{"formula": "InAlAsSb", "sg": "Pmm2", "case": "-1.2% biaxial strain in the (100) plane", "xc": "r2SCAN0", "calculated direct band gap [eV]": 1.841}
{"formula": "orthorhombic GaAl3P2As2", "sg": "Pmm2, #25", "case": "pressure: 4.5 GPa", "xc": "r2SCAN50", "calculated direct band gap [eV]": 4.099}
{"formula": "LiIO3", "sg": "Pmn21", "xc": "LDA", "calculated direct band gap [eV]": 2.827}
{"formula": "trigonal Mg2HgZn5Se8", "sg": "P3m1, #156", "case": "uniaxial strain ∥ [11-20]: +1.5%", "xc": "vdW-DF-cx", "calculated direct band gap [eV]": 0.657}
{"formula": "tetragonal HgMg4S5", "sg": "I-4m2, #119", "xc": "HSE06", "calculated direct band gap [eV]": 2.925, "orientationally averaged effective hole mass (harmonic average) [m_e]": 0.833, "G_Hill [GPa]": 20.16, "polycrystalline Young's modulus (Hill) [GPa]": 54.33, "C11 [GPa]": 93.63, "C12 [GPa]": 34.25}
{"formula": "orthorhombic Mg3CaO4", "sg": "Pmmm, #47", "xc": "GLLB-SC", "calculated direct band gap [eV]": 7.570}
{"formula": "tetragonal Zr3GeO8", "sg": "I-42m, #121", "case": "sheared by +1.5% between the [001] and [110] axes", "xc": "HISS", "calculated direct band gap [eV]": 6.847}
{"formula": "cubic Mg6GeO8", "sg": "Fm-3m, #225", "xc": "HSE06", "calculated direct band gap [eV]": 6.192}
{"formula": "monoclinic Al8P3As4Sb", "sg": "Pm, #6", "xc": "PBEsol", "calculated direct band gap [eV]": 0.687}
{"formula": "trigonal HgZn7S4Se4", "sg": "P3m1, #156", "xc": "HSE06", "calculated direct band gap [eV]": 1.264}
{"formula": "cubic ScNiAs", "sg": "F-43m, #216", "case": "at the lattice parameters of ScPdAs", "xc": "EV93", "calculated direct band gap [eV]": 0.852}
{"formula": "BiTeO", "sg": "I4/mmm", "case": "on the lattice of BiSeO", "xc": "HSE06", "remark": "doubtful", "calculated direct band gap [eV]": 0.970}
{"formula": "rhombohedral Ba2CuO2F", "sg": "R-3m, #166", "xc": "PBEsol", "calculated direct band gap [eV]": 2.252}
{"formula": "monoclinic Cs2HfCl4Br2", "sg": "C2/m, #12", "xc": "vdW-DF3-opt1", "calculated direct band gap [eV]": 3.633}
{"formula": "rhombohedral K3Sc2AlSb3H3", "sg": "R3, #146", "case": "at the lattice parameters of Rb3Sc2AlSb3H3", "xc": "MS1", "calculated direct band gap [eV]": 1.823}
{"formula": "rhombohedral Sn2Ge2SSe3", "sg": "R3m, #160", "xc": "r2SCAN+rVV10", "remark": "doubtful: the k-points may have missed a band edge, or a crossing of bands", "calculated direct band gap [eV]": 0.375}
{"formula": "trigonal Ba3S2Te", "sg": "P-3m1, #164", "case": "at the lattice parameters of Pb3S2Te", "xc": "r2SCANh", "calculated direct band gap [eV]": 1.969}
{"formula": "monoclinic Y2ScAu3O6", "sg": "C2/m, #12", "xc": "DD-r2SCANH", "calculated direct band gap [eV]": 3.965}
{"formula": "MgHgZn2Te4", "sg": "P3m1", "case": "-1% biaxial strain in the (0001) plane", "xc": "PBE0", "calculated direct band gap [eV]": 1.961, "elastic strain energy [meV/atom]": 1.666, "mean in-plane stress σ∥ (positive = tensile) [GPa]": -0.852}
{"formula": "KHBr2", "sg": "R-3m", "case": "-3.6% uniaxial strain along [1-100]", "xc": "HSE06", "calculated direct band gap [eV]": 5.596, "elastic strain energy [meV/atom]": 0.771, "tension-positive uniaxial stress [GPa]": -0.141}
{"formula": "monoclinic Ga4B2N4AsP", "sg": "Cm, #8", "xc": "vdW-DF-cx", "calculated direct band gap [eV]": 0.957}
{"formula": "In4PAs2Sb", "sg": "I-4", "xc": "r2SCANh", "calculated direct band gap [eV]": 0.574}
{"formula": "MgGa2SiN4", "sg": "I-42m", "case": "-3% biaxial strain in the (001) plane", "xc": "GW (G₀W₀@r2SCAN)", "calculated direct band gap [eV]": 4.902}
{"formula": "orthorhombic BaSrPt2O6", "sg": "Amm2, #38", "case": "at the lattice parameters of BaCaPt2O6", "xc": "PBEsol", "calculated direct band gap [eV]": 0.854}
{"formula": "KTaO3", "sg": "Cmmm", "measured": "KTaO3 (Pm-3m): smallest direct gap = 4.35 eV (single crystal, spectroscopic ellipsometry)", "xc": "DSH", "calculated direct band gap [eV]": 5.394}
{"formula": "In2Al2NP3", "sg": "C2", "xc": "HSE06", "calculated direct band gap [eV]": 1.334}
{"formula": "MgHgZn2O4", "sg": "Pmm2", "xc": "PBEsol", "remark": "doubtful: the gap is so narrow that the bands may be crossed or inverted", "calculated direct band gap [eV]": 0.094}
{"formula": "orthorhombic-II HfO2", "case": "-2.4% biaxial strain parallel to (001)", "measured": "unstrained HfO2 (monoclinic, P21/c): smallest direct gap = 5.61 eV (powder, 300 K, diffuse reflectance)", "xc": "HSE06", "calculated direct band gap [eV]": 4.947, "elastic strain energy [meV/atom]": 17.54, "mean in-plane stress σ∥ (positive = tensile) [GPa]": -12.32}
{"formula": "orthorhombic BaSr5Si2O10", "sg": "Fmm2, #42", "case": "-2.4% biaxial strain parallel to (001)", "xc": "SCAN", "calculated direct band gap [eV]": 4.268}
{"formula": "monoclinic K2H2Se", "sg": "C2/c, #15", "xc": "DD-RSH-CAM", "calculated direct band gap [eV]": 5.779}
{"formula": "rhombohedral K3Cu3P2", "sg": "R-3m, #166", "case": "pressure: 2 GPa", "xc": "PBEsol+D3(BJ)", "calculated direct band gap [eV]": 1.257}
{"formula": "BaCuSb", "sg": "P-6m2", "xc": "CAM-B3LYP", "calculated direct band gap [eV]": 3.849}